Q: What does r²SCAN+D3(BJ)-ATM give for In$_{6}$N$_{3}$PAs$_{2}$ [P31m, No. 157] (at 2 GPa)?
A: The volume is 20 Å³/atom.

Q: What does PET-OMAD-S (machine-learned potential) give for ordered BeSe$_{0.25}$Te$_{0.75}$ [P$\bar{4}$m2, No. 115] (at 4 GPa)?
A: The volume is 20 Å³/atom.

Task: estimate the N12 result for CoScC$_{2}$ [Amm2, No. 38].
Answer: volume 10 Å³/atom

Q: What does DFT (PBEsol) give for Al$_{2}$Mg$_{2}$O$_{5}$ [Ima2, No. 46]?
A: The volume is 10 Å³/atom.

Q: What does DFT (r2SCAN) give for Ba2Zn3CdO6 [C2]?
A: The volume is 14 Å³/atom.

Task: estimate the PET-OMAD-S+D3(BJ) (machine-learned potential) result for PdSiS4 [P-1].
Answer: volume 17 Å³/atom

Q: What does DFT (LDA) give for AuKCs$_{2}$F$_{6}$ [Fm$\bar{3}$m, No. 225]?
A: The volume is 18 Å³/atom.

Q: What does DFT (r2SCAN) give for Mg$_{2}$BN$_{2}$Br [C2/c, No. 15]?
A: The volume is 15 Å³/atom.

Experiment gives unstrained Ni3Ta (I4/mmm) a volume of 12.26 Å³/atom (diffraction).
Task: estimate the hybrid DFT (HSE06) result for D022 Ni$_{3}$Ta (-1.2% biaxial strain in the (001) plane).
Answer: volume 12 Å³/atom

Q: What does DFT (PBEsol) give for Sc$_{2}$AsBi [P6$_{3}$/mmc, No. 194] (at 1.5 GPa)?
A: The volume is 22 Å³/atom.

Q: What does r²SCANh give for ordered Mg$_{0.4}$Hg$_{0.6}$S$_{0.2}$Te$_{0.8}$ [R3m, No. 160]?
A: The volume is 33 Å³/atom.

As measured, Ru (P63/mmc) has a volume of 13.55 Å³/atom (diffraction).
Q: What does hybrid DFT (HSE06) give for Ru (elemental ruthenium) [R$\bar{3}$m, No. 166]?
A: The volume is 13 Å³/atom.

Task: estimate the hybrid DFT (HSE06) result for Ag$_{5}$Mg [P$\bar{6}$2m, No. 189].
Answer: volume 18 Å³/atom

Q: What does DFT (r2SCAN) give for Ga$_{2}$Cu$_{3}$Dy [P6/mmm, No. 191]?
A: The volume is 16 Å³/atom.

Task: estimate the DFT (r2SCAN) result for Ba4Pt2ZnCuSb4 [Imm2].
Answer: volume 30 Å³/atom

Q: What does hybrid DFT (HSE06) give for MgBa [P4/mmm, No. 123]?
A: The volume is 42 Å³/atom.